First-principles data

ordered Sn0.25Ge0.25Si0.5O2 [No. 12]
functional: DFT (LDA)
mean electron effective mass: 0.31 m_e

CsCl-type caesium bromide, using the CsCl cell parameters
functional: DFT (LDA)
remark: without LO-TO splitting
highest zone-center phonon frequency: 118 cm-1
experimental value: unstrained CsBr (Pm-3m): highest zone-centre phonon = 76.39 cm⁻¹ (measured phonon dispersion)

VReS4 (vanadium rhenium sulfide), two-dimensional crystal
functional: DFT-r2SCAN
mean distance to the nearest neighbour: 2.346 Å
height between the outermost atoms: 3.036 Å
lattice constant a: 3.123 Å
lattice constant b: 5.430 Å
mean distance from the V site to its 6 nearest neighbours: 2.344 Å

In4Te2SeS [P3m1]
functional: PBE+D3(BJ)
remark: doubtful: the gap is so narrow that the bands may be inverted
hole mass (harmonic mean over directions): 0.091 m_e

Co2FeSi [Fm-3m]
functional: DFT-PBE
mean Fermi velocity: 2.852 10⁵ m/s
largest spin moment on one atom: 2.773 μB
experimental value: ordered moment = 2.6 μB (L2_1 full Heusler, for Fe, 300 K, XMCD at L2)

RuMo2Si6 (ruthenium molybdenum silicide) [No. 164], P = 6 GPa
functional: rSCAN
density of states within about 0.2 eV of the Fermi level: 0.496 states/eV per atom

CaH4HgO4, sheet
functional: DFT-PBE
ionization energy: 4.36 eV

Cu-Pd-Co-Pt compound CuPdCo4Pt2 [No. 10]
functional: MACE-MPA-0 (machine-learned potential)
formation energy: 0.04 eV/atom

C3Si [No. 115], (001) biaxial strain, ε = +1%
functional: RPBE
energy relative to the unstrained cell: 2.818 meV/atom
mean in-plane stress, positive in tension: 5.557 GPa

La2CdSnO6 (lanthanum cadmium tin oxide) [No. 123]
functional: DFT-PBEsol
density: 7.098 g/cm³
mean distance to the nearest neighbour: 2.177 Å
lattice constant a: 4.124 Å
lattice constant c: 8.320 Å
mean distance from the Cd site to its 6 nearest neighbours: 2.105 Å

InPS4 [No. 82], (001) biaxial strain, ε = -1%
functional: DFT-PBE
remark: without LO-TO splitting
highest zone-center phonon frequency: 526 cm-1

Al2AsN [P4/mmm], -3% uniaxial strain along [100]
functional: PBE+D3(BJ)
remark: without LO-TO splitting
highest zone-center phonon frequency: 477 cm-1